Simulation summary

Ni2ZrSi2 (I4/mmm), (100) biaxial strain, ε = -2%; MACE-MPA-0 (machine-learned potential); average volume per atom: 13.4 Å³ per atom; vs experiment: unstrained Ni2ZrSi2 (I4/mmm): volume = 13.61 Å³/atom (diffraction)
MoIrNi (P21/m), -0.5% biaxial strain in the (001) plane; HSEsol; average volume per atom: 12.9 Å³ per atom
W3TaSe8 (P-6m2), (0001) biaxial strain, ε = -0.8%; GFN1-xTB (tight binding); average volume per atom: 18.5 Å³ per atom
NbInS3 (P21/m); rev-vdW-DF2; average volume per atom: 19.8 Å³ per atom
Ir2Nb3Ti3 (Pmm2); HSE06; average volume per atom: 16.2 Å³ per atom
SmLiS2 (R-3m); MACE-MPA-0 (machine-learned potential); average volume per atom: 21.5 Å³ per atom
ZnGa2S4 (Fd-3m); r2SCAN; average volume per atom: 18.6 Å³ per atom
GaY3O6 (Cmc21), uniaxial strain ∥ [100]: +1.6%; PET-MAD-S 1.6+D3(BJ) (machine-learned potential); average volume per atom: 13.3 Å³ per atom
Cd5S2Se2Te (P1); PBEsol; average volume per atom: 22.4 Å³ per atom
Ti5VRhNi (Pmm2); PET-OMat-S (machine-learned potential); average volume per atom: 15.0 Å³ per atom
SnIn2GeS4 (P2/m); PBEsol; average volume per atom: 21.6 Å³ per atom
Ti3Zr3C2N4 (Pmm2), uniaxial strain ∥ [010]: -2.4%; PET-OMAD-S (machine-learned potential); average volume per atom: 10.7 Å³ per atom